DFT results

When NbAs2 [C2/m] is calculated with PBEsol (remark: without LO-TO splitting), the highest Γ-point phonon frequency is 297 cm⁻¹. Experimentally, it has a highest zone-centre phonon of 300 cm⁻¹ (monoclinic, single crystal, 10 K, polarized Raman scattering).
We ran LDA on hcp Mg (remark: doubtful) and found that its Fermi velocity averaged over the Fermi surface is 9.292 10⁵ m/s.
When TiNiSb [F-43m] is calculated with PET-OMAD-S (machine-learned potential) (remark: without LO-TO splitting), the highest Γ-point phonon frequency is 232 cm⁻¹.
We ran AM05 on TiNbCN [P4/mmm] and found that its DOS within ~0.2 eV of E$_F$ is 0.376 states/eV per atom and its Fermi velocity averaged over the Fermi surface is 7.253 10⁵ m/s.
We ran MACE-MPA-0 (machine-learned potential) on Ca$_2$N [R$\bar{3}$m] (3 GPa) and found that its average volume per atom is 22 Å³ per atom. In experiments on Ca2N (R-3m) at ambient pressure, the volume is 24.02 Å³/atom (298 K, diffraction).
We ran PBEsol on ZnGeN$_2$ [R$\bar{3}$m] ((0001) biaxial strain, ε = +2.4%) and found that its polycrystalline longitudinal elastic wave velocity v$_l$ is 6.442 km/s, its transverse elastic wave velocity in the polycrystal is 3.425 km/s and its elastic Debye temperature θ$_D$ is 531.8 K.
We ran PBEsol on Cd$_2$ZnGe [F$\bar{4}$3m] and found that its lowest q = 0 optical phonon frequency ν$_{opt}$ (minus sign if imaginary) is 61.47 cm⁻¹.
When ordered K$_{0.5}$Li$_{0.5}$Br [P4/mmm] is calculated with PBE, the average volume per atom is 31 Å³ per atom.
When rhombohedral Al$_4$C$_3$ [R$\bar{3}$m] is calculated with PET-OMAD-S (machine-learned potential), the average volume per atom is 11 Å³ per atom. In experiments on it, the volume is 11.42 Å³/atom (diffraction).
When TaWMo$_2$ [Fm$\bar{3}$m] is calculated with PBE, the heat of formation is -0.1 eV atom⁻¹.
When MoAlB MAB phase is calculated with PET-OMAD-S (machine-learned potential) (remark: without LO-TO splitting), the highest Γ-point phonon frequency is 753 cm⁻¹.
We ran r2SCAN on SrCu$_2$P$_2$ [I4/mmm] and found that its ρ is 5.523 g/cm3, its mean NN distance is 2.547 Å, its a is 4.134 Å, its lattice parameter c is 9.734 Å and its mean bond length between the P site and its 4 nearest neighbours is 2.404 Å.